Simulation summary

Be2Ge2P3Sb in C2, No. 5; PET-OMat-S (machine-learned potential); average volume per atom 19.6 Å3/atom
kesterite Cu2ZnGeTe4, +0.5% (110) biaxial strain; PET-OMat-S (machine-learned potential) (remark: without LO-TO splitting); highest optical phonon frequency at Γ 201 cm⁻¹
Cs2Mg2PSb in P4mm; M06; calculated bandgap 2.21 eV
L12 HfIr3; PET-OMAD-S (machine-learned potential); ν_VRH 0.266; longitudinal acoustic velocity (polycrystalline average) 4.780 km/s; aggregate shear-wave velocity V_S 2.699 km/s; elastic Debye temperature θ_D 361.9 K
ScPdNi4 in F-43m, -3% uniaxial strain along [110]; LDA; average volume per atom 11.8 Å3/atom
TiVMo2O6 in R3, No. 146, +2.4% (0001) biaxial strain; r2SCAN; cell length a 5.143 Å
Pb3Zn2Se2Te3 in Cm, No. 8; PBEsol (remark: doubtful: the gap is so narrow that the bands may be inverted); directionally averaged hole effective mass (harmonic mean) 0.606 m₀
SrH2CdO2Cl2 in P3m1, No. 156; PBEsol; E_f -1.65 eV/atom
RbKBaSrBr6 in R3, No. 146; HSE06; calculated bandgap 5.70 eV
Hf3Ti5In2 in C2, No. 5; PBEsol; density of electronic states g(E) within roughly 0.4 eV on either side of the Fermi level 1.220 states/eV per atom; shear modulus (VRH average) 40.79 GPa; E_Hill 109.2 GPa; highest Γ-point phonon frequency of the simulation cell 230.7 cm⁻¹; alloy formation enthalpy from the Immm parent compounds Ti4In and Hf4In 19.30 meV/atom; ν_VRH 0.338
K3Na6As2P in Immm, No. 71, -1.5% (010) biaxial strain; PET-OMat-S (machine-learned potential); wavenumber of the lowest-lying optical phonon at the Brillouin zone centre (negative if imaginary) 50.36 cm⁻¹
Sc3GaO in Pm-3m, on the lattice of Sc3FeO; LDA+U+SOC; density of electronic states g(E) within roughly 0.2 eV on either side of the Fermi level 0.611 states/eV per atom
HfPt in Cmcm, No. 63, at the lattice parameters of TiPt; OFR2; density of electronic states g(E) within roughly 0.2 eV on either side of the Fermi level 0.567 states/eV per atom; average Fermi velocity 3.886 10⁵ m/s
C54 TiSi2 in Fddd, +2.4% uniaxial strain along [001], other dimensions held; LDA; calculated bandgap 0.00 eV [measured: unstrained TiSi2 (face-centred orthorhombic, Fddd): band gap 0 eV (a metal, no gap)]
GaAl4Sb5 in R3m, No. 160; r²SCAN+D3(BJ); average volume per atom 28.9 Å3/atom
Ti5NbRh2 in P-4m2; r²SCAN+SOC; density of electronic states g(E) within roughly 0.2 eV on either side of the Fermi level 1.215 states/eV per atom
RhPd5 in P4/mmm, No. 123, -2% (100) biaxial strain; PET-OMat-S (machine-learned potential); average volume per atom 14.8 Å3/atom
SnSe2 in I-42d, No. 122, -1.5% [110] uniaxial strain; vdW-DF2 (remark: doubtful: it relaxed to a cell whose proportions differ from the given one's by over 8%); wavenumber of the lowest-lying optical phonon at the Brillouin zone centre (negative if imaginary) 20.93 cm⁻¹
MgSc2In in Pmmm, No. 47; r2SCAN; average volume per atom 22.6 Å3/atom
Cs3KLi4O4 in P1, No. 1; r2SCAN; calculated E_g^dir 1.971 eV
Na4AgCl5 in R-3m, No. 166; HSE06 (remark: without LO-TO splitting); highest optical phonon frequency at Γ 245 cm⁻¹
Hf2TiS3 in P-62c; PBEsol; average volume per atom 16.0 Å3/atom
CsNO2 in Cm, No. 8; DD-RSH-CAM; calculated E_g^dir 8.405 eV
Ti4C2AsP in P-6m2, No. 187; PBEsol (remark: without LO-TO splitting); highest optical phonon frequency at Γ 596 cm⁻¹
PdCu4 in I4/m, No. 87, +2.25% [001] uniaxial strain; HSE12s; average volume per atom 12.8 Å3/atom [measured: unstrained PdCu4 (P42/m): volume 12.44 Å³/atom (diffraction)]
Mn2Co3Ga in Cmmm, No. 65; PET-OMat-S (machine-learned potential); average volume per atom 11.6 Å3/atom
Mg2Cd3S5 in R3m, No. 160, +0.75% (0001) biaxial strain; r2SCAN; wavenumber of the lowest-lying optical phonon at the Brillouin zone centre (negative if imaginary) 32.04 cm⁻¹; mean clamped-ion dielectric constant 4.712; zero-frequency electronic refractive index (directional average) 2.171; birefringence Δn (n_e − n_o) -0.024
Hf4AuN2S in P-6m2; HSE06; calculated bandgap 0.00 eV
Na2LiRhH6 in P-3m1, No. 164, +0.8% (0001) biaxial strain; PET-MAD-S 1.6 (machine-learned potential); ΔE vs. the undeformed cell 0.296 meV/atom; mean in-plane stress (negative in compression) 0.485 GPa
MgHgS2 in R3m, No. 160; PBEsol; incompressibility 59 GPa
WSn3S3Se5 in P3m1, No. 156; rev-vdW-DF2; density of electronic states g(E) within roughly 0.4 eV on either side of the Fermi level 0.244 states/eV per atom
CaTiV2O8 in I-4m2, No. 119; DD-r²SCANH+SOC; calculated bandgap 3.55 eV